DFT results

Compound	Symmetry	System	experiment	Theory	Remark	Result
Co3Se4	P2/m	-	Co3Se4 (C2/m): volume 16.40 Å³/atom (diffraction)	r2SCAN meta-GGA	-	volume 16.9 Å³ per atom
Fe2MoO6	R3m	-	-	r²SCAN+U	-	bulk modulus B0 98 GPa
VNb2O5	Pca21	-	-	r²SCAN+U	-	magnetic moment per atom 0.00 μB per atom
TiW2Al	Fm-3m	(210) surface	-	r2SCAN meta-GGA	perhaps lowered by a distortion	surface energy γ 1.84 J/m²
GaInTa2Hf3Si (010) surface	P21/m	-	-	r2SCAN meta-GGA	-	work function Φ 3.71 eV
GaMn2Mg	I4/mmm	-	-	r2SCAN meta-GGA	-	bulk modulus B0 71 GPa
TiC2O6	R-3	-	-	r²SCAN+rVV10	-	magnetic moment per atom 0.00 μB per atom
SiF4 (100) surface	I-43m	-	-	r2SCAN meta-GGA	-	surface energy γ 0.06 J/m²
ZrRhCoTe6	P21/m	-	-	r²SCAN+rVV10	the magnetic order is undecided	highest magnetic moment on any atom 0.57 μ_B; magnetisation μ0M 0.02 T; absolute DOS spin polarization at EF 38 %; min(E_non-FM) − EFM 0.0 meV per magnetic atom
Hf2ZnCaN4	P2/m	-	-	r2SCAN meta-GGA	-	ΔHf -1.48 eV per atom
PbPt2RaFr3Sb3 (10-1) surface	Pm	-	-	r²SCAN+rVV10	may be polar	surface energy γ 0.33 J/m²
Ni2O3	R-3	-	-	r²SCAN+U	-	magnetic moment per atom 0.40 μB per atom
TaCu3O4	C2/c	-	-	r2SCAN meta-GGA	-	calculated smallest direct band-gap energy Eg,dir 1.65 eV
Zr3Nb2Sn2As	I4/m	-	-	r2SCAN meta-GGA	-	ΔHf -0.54 eV per atom
Cu2O6Se	P42/mcm	-	-	r²SCAN+rVV10	-	theoretical density 4.69 g/cm³; decomposition energy ΔEd (compound minus competing phases) 231 meV per atom; E_coh 3.57 eV per atom; electronic density of states at the Fermi level N(EF) 0.11 per eV per atom
Mg2SnGeP4	I-4	-	-	HSEsol	-	calculated smallest direct band-gap energy Eg,dir 2.11 eV; theoretical density 3.28 g/cm³; decomposition energy ΔEd (compound minus competing phases) 19 meV per atom
AlMnTa (103) surface	Imma	-	-	r2SCAN meta-GGA	-	surface energy γ 2.46 J/m²
FeNbC	P4/nmm	-	-	r2SCAN meta-GGA	-	shear modulus μ 148 GPa; Young modulus 366 GPa
IrNi2Cr	P4/nmm	-	-	r2SCAN meta-GGA	-	highest magnetic moment on any atom 2.27 μ_B; magnetisation μ0M 0.00 T; absolute DOS spin polarization at EF 0.00 %; min(E_non-FM) − EFM -238 meV per magnetic atom
Ni3Si	Pm-3m	-	Young's modulus 139.3 GPa	r2SCAN meta-GGA	-	shear modulus μ 117 GPa; Young modulus 303 GPa
Mn6CN2	I41/amd	-	-	r²SCAN+rVV10	-	current spin polarization P (maximized over direction) 24 %
Bi2PdMg	Cmce	-	-	r²SCAN+rVV10	-	volume 24.4 Å³ per atom
Mn7C	C2/m	-	-	r2SCAN meta-GGA	-	volume 12.9 Å³ per atom
Bi2O3	P21/c	-	formation enthalpy -577 kJ/mol, or -1.196 eV/atom (298 K)	r2SCAN meta-GGA	-	ΔHf -1.25 eV per atom